Calculations on a neutral B interstitial in Zr2PdAu3 (P4mm) (24-atom cell) with r²SCAN+SOC yield a density of states within about 0.4 eV of the Fermi level of 0.401 states/eV per atom.
Calculations on Ag2Cu2Pd (Amm2) with PBEsol yield a density of states within about 0.4 eV of the Fermi level of 0.297 states/eV per atom and an energy of mixing from Ag2Cu3 and Ag2Pd3 in the I4/mmm structure of -50.80 meV/atom.
With r2SCAN, we obtain for Bi_{Ge} in TaGe2 (tantalum digermanide) (P3212) (1 out of 18) a density of states within about 0.4 eV of the Fermi level of 0.303 states/eV per atom.
With PBEsol+DMFT, we obtain for Ni5Ti (Cmmm) a largest lasting moment of a d shell in the paramagnet of 0.138 μB, a largest instantaneous moment of a d shell of 1.610 μB and a mass enhancement of the quasiparticles of 1.609.
In the lab, Co2Y3 (Pnnm) shows a volume of 22.86 Å³/atom (diffraction). With PBEsol, we obtain for Co2Y3 (P-3m1) a volume of 21 Å³/atom.
Calculations on a (010) slab of LaAlO3 (lanthanum aluminate) (C2/c) (film 9.8 angstroms in thickness) with HSE06 yield an ionization energy of 6.2 eV.
Calculations on H_{i}^0 in KTaO3 (potassium tantalate) (Cmmm) (vs. pure elements, 30 atoms/cell) with PBEsol yield a defect formation energy of 0.9 eV.
Calculations on a neutral Ru vacancy in YRuIn5 (P4/mmm) (28-atom cell, from the pure elements) with r2SCAN yield a defect formation energy of 0.6 eV.